Calculated properties

We ran PBEsol on zinc-blende ZnS in F-43m and found that its static dielectric constant ε$_{0}$ is 9.0. As measured, ZnS (F-43m) has a static permittivity of 8.9 (300 K, oscillator fit to infrared reflectivity).
We ran PBEsol on Cd2 Cs2 S4 Sr1 in C2/m and found that its static dielectric constant ε$_{0}$ is 10.5.
We ran r2SCAN on SrN3Br in P21/m and found that its static dielectric constant ε$_{0}$ is 8.7.
We ran r2SCAN on BaAl2O4 in C2 (remark: doubtful) and found that its static dielectric constant ε$_{0}$ is 12.6.
We ran PBEsol on Zn3CdO2S2 in C2 (+3% biaxial strain in the (001) plane, other dimensions held) (remark: doubtful) and found that its static dielectric constant ε$_{0}$ is 12.5.
We ran r2SCAN on 2H-ScCuO$_{2}$ in P6$_{3}$/mmc and found that its static dielectric constant ε$_{0}$ is 12.5.
When Be1 Ge1 Na2 S1 Se3 in P1 (+0.75% equibiaxial strain in (001)) is calculated with PBEsol, the static dielectric constant ε$_{0}$ is 10.7.
We ran r2SCAN+D3(BJ) on CaBi2ZrO6 in R3 (at 3 GPa) and found that its static dielectric constant ε$_{0}$ is 38.3.
When Ca2OsO6 in P-3 (on the lattice of Sr2OsO6) is calculated with r2SCAN+D3(BJ), the static dielectric constant ε$_{0}$ is 39.0.
We ran r2SCAN on GaAl2N3 in Imm2 and found that its static dielectric constant ε$_{0}$ is 8.6.
We ran r2SCAN on Mg3 S4 Te1 Zn2 in P1 and found that its static dielectric constant ε$_{0}$ is 7.7.
We ran PBEsol on Br4 Rb2 Se1 in I4/mmm (+1% equibiaxial strain in (110)) and found that its static dielectric constant ε$_{0}$ is 7.1.
When SrCa4O5 in C2/m (+0.8% biaxial strain in the (001) plane) is calculated with PBEsol, the static dielectric constant ε$_{0}$ is 18.2.
When Be1 Se5 Zn4 in R3m is calculated with PBEsol, the static dielectric constant ε$_{0}$ is 9.8.
We ran PBEsol on Ag1 K1 O2 in C2/c (+1% equibiaxial strain in (001)) and found that its static dielectric constant ε$_{0}$ is 6.5.
When B2 Ba2 Cd1 O6 in C2/m (+1% uniaxial deformation along [010]) is calculated with PBEsol, the static dielectric constant ε$_{0}$ is 13.2.
When Ir1 Li1 Si1 Ti1 in F$\bar{4}$3m is calculated with r2SCAN+D3(BJ)-ATM, the static dielectric constant ε$_{0}$ is 28.1.
We ran PBEsol on Cs2 F6 Rb1 Rh1 in R$\bar{3}$ and found that its static dielectric constant ε$_{0}$ is 8.5.
We ran PBEsol on α-Ga2O3 in R-3c (-3.6% biaxial strain in the (10-10) plane) and found that its static dielectric constant ε$_{0}$ is 14.0. Experimentally, Ga2O3 (alpha, corundum, R-3c) has a static permittivity of 12.14 (film, in the basal plane, 300 K, infrared ellipsometry with LST relation).
When Be1 Cd1 Se1 Te3 Zn2 in Pm (pressure: 2 GPa) is calculated with PBEsol (remark: doubtful), the static dielectric constant ε$_{0}$ is 10.6.
When yttrium niobate in P2/c (pressure: 2.5 GPa) is calculated with r2SCAN, the static dielectric constant ε$_{0}$ is 16.2.
We ran PBEsol on Li2 O4 Rb2 Th1 in C2/m (+2.25% equibiaxial strain in (010)) and found that its static dielectric constant ε$_{0}$ is 15.4.
We ran r2SCAN on Cd1 Mg1 S1 Te1 in Pmm2 (-2.25% equibiaxial strain in (100)) and found that its static dielectric constant ε$_{0}$ is 8.5.
When As1 Ca1 La1 S1 in R3m is calculated with r2SCAN+D3(BJ) (remark: doubtful), the static dielectric constant ε$_{0}$ is 19.7.